PBE predicts that ordered Ta0.5Nb0.5O2 (Pmmm, orthorhombic) (remark: doubtful: it includes the strain energy of another functional's geometry) has a formation enthalpy of -2.55 eV/atom.
PBE gives a (1 1 0)-oriented surface of ordered Ta0.5Nb0.5Ru (P4/mmm, tetragonal) (d_slab = 8.7 Å) a mean nearest-neighbour (NN) spacing of 2.652 Å, a separation of the film's two opposite outermost atomic planes of 6.711 Å and a minimum distance between any two atoms of 2.576 Å.
PBEsol gives the (010) surface of FeNiSi2 (Pmn21) (10.6 Å film) (remark: doubtful) a surface energy γ of 3.11 J m⁻².
PBE predicts that the (010) surface of Fe3Co (Cmmm) (4.0 Å film) has a theoretical energy band gap of 0.00 eV.
optB88-vdW gives a (11-20)-oriented surface of ordered SnS0.5Se0.5 (R-3m, rhombohedral) (d_slab = 6.2 Å) (remark: doubtful: it includes the strain energy of another functional's geometry) a surface energy γ of 0.63 J m⁻².
PBEsol gives L10 CuNi (P4/mmm, tetragonal) (remark: doubtful) a DOS within ~0.4 eV of EF of 1.128 states/eV per atom.
As measured, undoped NiO (R-3m) has a band gap of 3.5 eV (4 K, optical reflectivity). PBE0 gives substitutional Al on the Ni site in nickel monoxide (R-3m, rhombohedral) (1 out of 14) (remark: doubtful: the moment doesn't fit the electron count, so bands are partly filled on this k-mesh) a theoretical maximum gap around the Fermi energy of 4.350 eV, a theoretical HOMO-LUMO gap of 0.000 eV, a net spin magnetisation per cell of 1.75 μB and a maximum atom-resolved spin moment of 1.629 μB.
PBE gives the (11-20) surface of TiSiC2 (P3m1) (4.9 Å film) an E_vac − E_VBM of 4.20 eV.
LAK predicts that indium gallium scandium nitride (InGaSc4N6) (Cm, monoclinic) (remark: doubtful: it includes the strain energy of another functional's geometry) has a formation enthalpy of -1.37 eV/atom.
r2SCAN predicts that a neutral Sc vacancy in ScCu2AlO4 (P-3m1) (32-atom cell) has a net spin magnetisation per cell of 3 μB and a maximum atom-resolved spin moment of 0.237 μB.
r2SCAN gives niobium vanadium tin oxide (NbV2SnO8) (Immm, orthorhombic) (remark: doubtful: the cell and its end members may not have kept one structure) a VSnO4–NbVO4 mixing energy (Cmmm endmembers as reference) of 16.88 meV/atom.
PET-MAD-S 1.6 (machine-learned potential) predicts that thorium rhenium boride (ThReB4) (Cmmm, orthorhombic) has a formation enthalpy of -0.63 eV/atom.
r2SCAN+SOC gives a (0 1 0)-oriented surface of barium silver titanium sulfide (BaAg2TiS4) (I222, orthorhombic) (d_slab = 3.5 Å) (remark: doubtful: it includes the strain energy of another functional's geometry) a surface energy γ of 0.30 J m⁻².
PBEsol predicts that a (0 0 1)-oriented surface of CoNiGeSi (P21, monoclinic) (d_slab = 4.5 Å) has a mean nearest-neighbour (NN) spacing of 2.319 Å, a separation of the film's two opposite outermost atomic planes of 3.225 Å and a minimum distance between any two atoms of 2.272 Å.
WC predicts that K2TaBiO6 (Fm-3m) has a Debye temperature from elastic constants of 519.2 K.
PET-MAD-S 1.6+D3(BJ) (machine-learned potential) predicts that a two-dimensional crystal of BiSbSeTe2 (C2/m, monoclinic) (2-layer-thick film) has an energy of cleavage of 0.35 J m⁻².